Simulation summary

With DFT (r2SCAN), we obtain for chalcopyrite lithium indium telluride an incompressibility of 26 GPa.

With r2SCAN+rVV10, we obtain for K2PbBr4 (space group C2/m) (remark: doubtful: it includes the strain energy of another functional's geometry) a formation enthalpy of -1.74 eV atom⁻¹.

With EAM (force field), we obtain for monoclinic Ag4 Au2 Ni1 Pt1 (space group No. 6) a V/N of 15.9 Å3/atom.

Calculations on hexagonal Au1 Ni3 (space group No. 194) with DFT (r2SCAN) yield a computed E_gap of 0.00 eV.

With MACE-MPA-0 (machine-learned potential), we obtain for monoclinic Ba1 Bi1 Na1 S3 (space group No. 11) a formation enthalpy of -1.08 eV atom⁻¹.

Calculations on rhombohedral Ba1 Ca1 Se1 Te1 (space group No. 160) with PET-MAD-S 1.6 (machine-learned potential) yield a formation enthalpy of -2.18 eV atom⁻¹.

Calculations on monoclinic Cu2 Hg1 Se2 Si1 Te2 (space group No. 5) with DFT (r2SCAN) yield a V/N of 25.4 Å3/atom.

With DFT (LDA), we obtain for trigonal C4 Nb1 Si1 Zr2 (space group No. 156) a density of states within about 0.2 eV of the Fermi energy of 0.389 states/eV per atom.

Calculations on an isolated sheet of Bi2 Ge2 Se5 with DFT (LDA) yield a CBM effective mass of 0.11 mₑ.

Calculations on orthorhombic Al3 Ga4 N4 P3 (space group No. 44) (ε = +4.5% along [010], all other strain components zero) with rev-vdW-DF2 yield a computed E_gap of 0.00 eV.

With RS-DDH, we obtain for Bi2O2S (space group Pnnm) (at 3 GPa) (remark: doubtful: the cell's symmetry or starting geometry may have kept it from a lower structure) a computed E_gap of 1.34 eV.

Measurements on C7H6Cl4N2O2 (Cc) at ambient pressure find a volume of 13.28 Å³/atom (295 K, diffraction). Calculations on monoclinic C₇H₆Cl₄N₂O₂ (space group No. 9) (pressurized to 4 GPa) with DFT (LDA) yield a V/N of 10.4 Å3/atom.

Calculations on tetragonal Ag1 Ba2 F2 Li1 Te2 (space group No. 115) (+6.75% [001]/[100] shear strain) with DD-RSH-CAM yield a computed direct band gap of 3.381 eV and a median optical transition energy E_med of 6.315 eV.

With SevenNet-l3i5 (machine-learned potential), we obtain for triclinic Mo4 Pd4 Ti3 V1 (space group No. 2) a formation enthalpy of -0.39 eV atom⁻¹.

With DFT (PBEsol), we obtain for Rb2BaCd2Se4 (space group C2/m) a mean bond length between the Rb site and its 14 nearest neighbours of 3.913 Å.

With MS-B86bl, we obtain for tetragonal W1 Zn2 Zr5 (space group No. 139) (lattice fixed to that of Ti₅WZn₂) a computed E_gap of 0.00 eV.

With DFT (r2SCAN), we obtain for rhombohedral Ca4 Cl1 I1 P2 (space group No. 166) a length of lattice vector a of 4.249 Å, a cell parameter along the c axis of 42.46 Å, a density ρ of 2.886 g/cm^3 and an average nearest-neighbour interatomic distance of 2.938 Å.

Calculations on A-gadolinium oxide (+3.6% [112̄0]/[11̄00] shear strain) with DFT (PBEsol) yield a net magnetization of 2.80 μB/atom.

Calculations on orthorhombic As5 B2 In3 (space group No. 44) (+3% (100) biaxial strain) with GAM yield a computed E_gap of 0.00 eV.

Calculations on tetragonal Ga2 In1 N4 Sc1 (space group No. 123) with PET-MAD-S 1.6 (machine-learned potential) yield a V/N of 10.8 Å3/atom.

In experiments on GeSe (Pnma), the volume is 22.91 Å³/atom (diffraction). With rev-vdW-DF2, we obtain for tetragonal germanium selenide (GeSe) (space group No. 139) a V/N of 24.2 Å3/atom.

Calculations on cubic lanthanum titanium trioxide with AM05 yield a density of states within about 0.2 eV of the Fermi energy of 0.377 states/eV per atom.

With AM05, we obtain for tetragonal Nb1 O6 Ta1 V1 (space group No. 102) (ferromagnetic (001) sheets with alternating magnetization) (remark: doubtful: it includes the strain energy of another functional's geometry) an energy relative to the ferromagnetically initialized configuration of -12.04 meV per V atom.

Calculations on rhombohedral Ge2 Si1 Sn2 (space group No. 160) with hybrid DFT (HSE06) (remark: doubtful) yield a computed E_gap of 0.32 eV.